formula  space group  case  functional  remark  result  measured
Ag2MnV3O8  R3m  -  LAK  not the ground state; doubtful: it includes the strain energy of another functional's geometry  formation energy from the elements -2.05 eV atom⁻¹  -
LaZr3Si4  Pm  -0.75% biaxial strain in the (001) plane  r²SCAN  -  V/N 19.5 A^3/atom  -
AuHO2  -  isolated sheet, uniaxial Δa/a_0 = +1.5%, with a the shortest lattice vector  GGA-PBE  -  theoretical E_gap 1.29 eV  -
BiSb3Te6  -  isolated sheet, biaxial in-plane strain ε = +1.5%  HSE  -  theoretical E_gap 0.98 eV  -
TaNb2C3  Immm  in the TaNb2N3 lattice  GGA-PBEsol  -  density of states within about 0.2 eV of the Fermi energy 0.322 states/eV per atom  -
TaCr2CN2  Amm2  -  MACE-MPA-0 (machine-learned potential)  -  wavenumber of the lowest-lying optical phonon at the Brillouin zone centre (negative if imaginary) 115.7 cm⁻¹  -
InN  -  -  GGA-PBE  without LO-TO splitting  ω_max(Γ) 539 cm⁻¹  InN (F-43m): highest zone-centre phonon 457 cm⁻¹ (film, Raman scattering)
WSeTe  -  isolated sheet, biaxial in-plane strain ε = -1%  WC  -  theoretical minimum direct energy gap 1.640 eV  -